Computed values

Experimentally, RbLuS2 (R-3m) has a volume of 26.25 Å³/atom (293 K, diffraction). With r2SCAN, we obtain for RbLuS2 [R-3m] a cell volume per atom of 26 Å³/atom. With PBE, we obtain for B2 rhodium aluminide an electronic density of states near the Fermi level (within about 0.2 eV) of 0.266 states/eV per atom and an average Fermi velocity of 5.750 10⁵ m/s. Calculations on WMoN [R3m] with PBE yield a cell volume per atom of 12 Å³/atom. In experiments on unstrained Ba (bcc, Im-3m), the density is 3.59 g/cm³ (293 K, X-ray diffraction). In experiments on unstrained Ba (cI2, Im-3m), a = 5.025 Å. Calculations on bcc elemental barium (+2.4% [111] uniaxial strain) with PBEsol yield an a-axis length of 4.916 Å, a mass per unit volume of 3.841 g/cm3, a mean NN distance of 4.233 Å, a shortest Ba nearest-neighbour distance of 4.233 Å, a maximum distance from Ba to its first-shell neighbors of 4.329 Å and a strain averaged over the two transverse directions of -0.166 %. With PBEsol, we obtain for IrCu [P4/mmm] a cell volume per atom of 13 Å³/atom. With PBEsol, we obtain for HfSc₃N₄ [Pm3̄m] a mass per unit volume of 6.874 g/cm3, a mean NN distance of 2.234 Å, an a-axis length of 4.469 Å, a mean separation ⟨d⟩ between hafnium and its 6 closest neighbors of 2.234 Å and a mean separation ⟨d⟩ between scandium and its 6 closest neighbors of 2.234 Å. Calculations on GaAlN2 [P4/mmm] (-0.75% uniaxial strain along [110]) with PBEsol yield a cell volume per atom of 9 Å³/atom. With PBEsol, we obtain for AlBNP [P3m1] (-0.5% [112̄0] uniaxial strain) an electron effective mass m* of 0.42 m_0.